Computed values

Crystal & Space group & Method & Average volume per atom [Å³ per atom] & experiment \\
\hline
trigonal ReNb3S4Se4 & P3m1 & r2SCAN+D3(BJ) & 20.3 & - \\
rock salt titanium monoboride & - & PW91 & 11.6 & TiB (Pnma): volume 10.67 Å³/atom (diffraction) \\